| compound | space group | case | functional | result | expt. |
|---|---|---|---|---|---|
| Ru2CrLi | Fm-3m, No. 225 | - | DFT-r2SCAN | lowest zone-center optical phonon frequency (negative if imaginary) 110.5 cm-1 | - |
| NiPd2PtSi4 | Pm, No. 6 | - | MACE-MPA-0 (machine-learned potential) | lowest zone-center optical phonon frequency (negative if imaginary) 68.84 cm-1 | - |
| BaAg4La | F-43m | - | PET-MAD-S 1.6 (machine-learned potential) | lowest zone-center optical phonon frequency (negative if imaginary) 71.00 cm-1 | - |
| Cu4Ni3 | C2/m, No. 12 | - | PET-OMat-S (machine-learned potential) | lowest zone-center optical phonon frequency (negative if imaginary) 119.9 cm-1 | - |
| Al4PAs2Sb | Pmm2, No. 25 | using the Ga4PAs2Sb cell parameters | DFT-PBEsol | lowest zone-center optical phonon frequency (negative if imaginary) 60.19 cm-1 | - |
| Sb2Te3 | - | sheet | DFT-PBE | lowest zone-center optical phonon frequency (negative if imaginary) 44.40 cm-1 | - |
| Ta2O5 | Cmmm, No. 65 | biaxial ε_∥ = +2.25%, (001) plane | revPBE | lowest zone-center optical phonon frequency (negative if imaginary) -119.8 cm-1; mean clamped-ion dielectric constant 5.388; n_avg (long-wavelength limit, mean over directions) 2.321 | unstrained Ta2O5 (phase not stated): electronic permittivity = 4.84 (from refractive index squared), refractive index = 2.24 (single crystal, at 514.5 nm) |
| GeSSe | P3m1, No. 156 | - | PET-OMAD-S+D3(BJ) (machine-learned potential) | lowest zone-center optical phonon frequency (negative if imaginary) 164.2 cm-1 | - |
| FeCo2Ni4Cu | Pmm2 | - | MACE-MPA-0 (machine-learned potential) | lowest zone-center optical phonon frequency (negative if imaginary) 142.0 cm-1 | - |
| wurtzite HgS | - | - | Stillinger-Weber (force field) | lowest zone-center optical phonon frequency (negative if imaginary) 54.83 cm-1 | - |
| SnVGe2 | Pmm2 | - | DFT-PBEsol | lowest zone-center optical phonon frequency (negative if imaginary) -106.9 cm-1 | - |
| Sr2BN2Cl | R-3m | on the lattice of Sr2BN2Br | DFT-PBEsol | lowest zone-center optical phonon frequency (negative if imaginary) 50.10 cm-1; mean clamped-ion dielectric constant 3.419; n_avg (long-wavelength limit, mean over directions) 1.849; n_e − n_o 0.070 | - |
| Cd2NbC2 | Imm2 | - | DFT-PBEsol | lowest zone-center optical phonon frequency (negative if imaginary) 60.53 cm-1 | - |
| Sn2AuNi5 | Amm2, No. 38 | - | PET-OMat-S (machine-learned potential) | lowest zone-center optical phonon frequency (negative if imaginary) 63.38 cm-1 | - |
| CoCl2 | - | 2D sheet | DFT (LDA) | lowest zone-center optical phonon frequency (negative if imaginary) 161.1 cm-1 | - |
| GaAl5P6 | P31m, No. 157 | biaxial ε_∥ = -0.8%, (0001) plane | PET-MAD-S 1.6 (machine-learned potential) | lowest zone-center optical phonon frequency (negative if imaginary) 104.4 cm-1 | - |
| Sn3Ge8C | Pm, No. 6 | - | GFN1-xTB (tight binding) | lowest zone-center optical phonon frequency (negative if imaginary) 30.61 cm-1 | - |
| CoZrHfP | P2_1/m, No. 11 | - | MACE-MPA-0 (machine-learned potential) | lowest zone-center optical phonon frequency (negative if imaginary) 87.24 cm-1 | - |
| MnAg2Sn | Fm-3m | - | MACE-MPA-0 (machine-learned potential) | lowest zone-center optical phonon frequency (negative if imaginary) 95.18 cm-1 | - |
| MoWS2Te2 | P-6m2, No. 187 | - | rev-vdW-DF2 | lowest zone-center optical phonon frequency (negative if imaginary) 30.30 cm-1 | - |
| cubic WO3 | - | biaxially strained by +1.6% in the (110) plane, cell otherwise fixed | WC | lowest zone-center optical phonon frequency (negative if imaginary) -320.5 cm-1 | - |
| ZnCdSSe | P3m1, No. 156 | under 1 GPa | Stillinger-Weber (force field) | lowest zone-center optical phonon frequency (negative if imaginary) 57.27 cm-1 | - |
| IrCoPAs | Pmm2, No. 25 | - | MACE-MPA-0 (machine-learned potential) | lowest zone-center optical phonon frequency (negative if imaginary) -120.6 cm-1 | - |
| alpha-Hf | - | biaxial ε_∥ = -1.5%, (10-10) plane | PET-OMAD-S (machine-learned potential) | lowest zone-center optical phonon frequency (negative if imaginary) 57.50 cm-1 | - |
| ThLi2N2 | P-3, No. 147 | under 9 GPa | DFT-r2SCAN | lowest zone-center optical phonon frequency (negative if imaginary) 23.74 cm-1; mean clamped-ion dielectric constant 6.361; n_avg (long-wavelength limit, mean over directions) 2.522; n_e − n_o -0.367 | - |
| BiTl2Na | Fm-3m, No. 225 | - | SevenNet-0 (machine-learned potential) | lowest zone-center optical phonon frequency (negative if imaginary) 37.49 cm-1 | - |
| Co3Ru3TiTa | P4mm, No. 99 | - | PET-OMat-S (machine-learned potential) | lowest zone-center optical phonon frequency (negative if imaginary) 114.4 cm-1 | - |
| perovskite TaKO3 | - | biaxial ε_∥ = -1.2%, (001) plane | DFT-PBEsol | lowest zone-center optical phonon frequency (negative if imaginary) -73.37 cm-1; mean clamped-ion dielectric constant 5.491; n_avg (long-wavelength limit, mean over directions) 2.343; n_e − n_o 0.010 | unstrained TaKO3 (Pm-3m): electronic permittivity = 4.3 (single crystal, infrared reflectivity); unstrained TaKO3 (cubic perovskite, Pm-3m): refractive index = 2.24 (at 633 nm, 298 K) |
| ZnMgO2 | P3m1, No. 156 | -3% strain along the [0001] axis, no transverse cell relaxation | DFT-PBEsol | lowest zone-center optical phonon frequency (negative if imaginary) 134.8 cm-1 | - |
| sphalerite-type CdSe | - | uniaxial [001] strain of +3% | bond-order (force field) | lowest zone-center optical phonon frequency (negative if imaginary) 223.3 cm-1 | - |
| ZrHfS2Se2 | P-3m1, No. 164 | uniaxial [1-100] strain of +2% | PBE+D3(BJ) | lowest zone-center optical phonon frequency (negative if imaginary) 28.09 cm-1 | - |
| PdLi2 | P6/mmm, No. 191 | - | DFT-PBE | lowest zone-center optical phonon frequency (negative if imaginary) -113.2 cm-1 | - |